| Crystal | Symmetry | Case | Method | Remark | Calculated band gap [eV] | experiment |
|---|---|---|---|---|---|---|
| Ba₃GeO (001) surface | No. 62 | slab thickness = 3.7 Å | r2SCAN+D3(BJ) | doubtful: the gap is so narrow that the bands may be crossed or inverted | 0.12 | bulk Ba3GeO (orthorhombic inverse perovskite, Pnma): band gap = 0.58 eV (ceramic, 300 K, diffuse reflectance) |
| Ga₂Al₂NPAs₂ | No. 5 | - | r2SCAN0 | - | 2.13 | - |
| Ag₂SiAs₂ (110) surface | No. 122 | slab thickness = 12.0 Å | LDA | - | 0.97 | - |
| Sn₂AlNb₅ | No. 140 | - | r2SCAN+SOC | - | 0.00 | - |
| SbIn3S6 | P21/m | - | HSE06 | doubtful: the step to a band edge, which was taken from another method's bands, may not hold here | 2.24 | - |
| Cu2HgGeS2Te2 | Fmm2 | (110) surface, 14.5 Å film | PBEsol | doubtful: the gap is so narrow that the bands may be crossed or inverted | 0.14 | - |
| Fe₂SiGe | No. 4 | - | r²SCAN | - | 0.00 | - |
| A15 iron | - | - | r²SCAN | - | 0.00 | Fe (phase not stated): band gap = 0 eV (a metal, no gap) |